DFT results

At the PBEsol level, Co substituting for Ru (next to 1 Ge, 6 Ru and 6 Si) in Ru4GeSi3 (space group R3) (1 in 16) shows a net spin magnetization integrated over the cell of 0.994 μ_B and a maximum spin magnetic moment on a single atom of 0.595 μ_B.

At the HSE06@PBE level, the (001) face of diamond cubic silicon (9.5-Å-thick slab passivated with hydrogen) shows an ionisation energy of 5.47 eV.

At the PBEsol level, the (11-20) face of hexagonal cadmium telluride (space group P6_3mc) (9.2 Å thin film) shows a calculated energy gap of 1.67 eV. Measurements on CdTe (P63mc) find a band gap of 1.47 eV (film, UV-Vis absorption).

According to PBEsol, AuCuSn2 intermetallic (space group P-6m2) has a DOS near E_F (about ±0.2 eV) of 0.339 states/eV per atom, a Hill shear modulus of 30.26 GPa, a VRH Young's modulus of 81.82 GPa, a c11 of 121.5 GPa, a c12 of 88.54 GPa and a c13 of 60.13 GPa.

According to LAK, a neutral Al antisite on the As site in ordered AlAs0.5P0.5 (space group P-4m2) (supercell size: 32 atoms) has a net spin magnetization integrated over the cell of 2 μ_B and a maximum spin magnetic moment on a single atom of 0.190 μ_B.

At the PET-MAD-S 1.6 (machine-learned potential) level, MoSi4C5 (space group R3m) shows a c44 of 102.3 GPa.

At the MACE-MPA-0+D3(BJ) (machine-learned potential) level, ZrSn2GeSi2N8 (space group Pm) shows a highest phonon frequency at q = 0 for the cell used in the calculation of 834.2 cm⁻¹.

At the r²SCAN level, the (10-10) face of ordered PbS0.5Se0.5 (space group R-3m) (6.1 Å thin film) (remark: doubtful: it includes the strain energy of another functional's geometry) shows a surface energy γ of 0.42 J/m2.

At the r²SCAN level, the (010) face of Sr3Fe2O5 (strontium iron oxide) (space group Immm) (5.7 Å thin film) shows a net magnetization of 0.73 Bohr magnetons per atom.

According to LDA, the (100) face of TiNiAl2 intermetallic (space group I4/mmm) (6.5 Å thin film) has a DOS near E_F (about ±0.2 eV) of 1.151 states/eV per atom, a DOS spin polarization near E_F of 8.29 % and a maximum spin magnetic moment on a single atom of 0.166 μ_B.

According to PBE+D3(BJ), a sheet of InVSe4 (space group P2/m) (1 layer) has an average nearest-neighbor distance of 2.539 Å, a z_max − z_min of the atomic positions of 3.194 Å, a cell length a of 3.473 Å and a b lattice parameter of 6.538 Å.

At the MACE-MPA-0 (machine-learned potential) level, a neutral O vacancy (next to 2 In, 1 Sc and 1 Zn) in ScZnInO4 (scandium zinc indium oxide) (space group Imma) (pure-element reservoirs, 28-atom supercell) shows an E_f of 4.90 eV.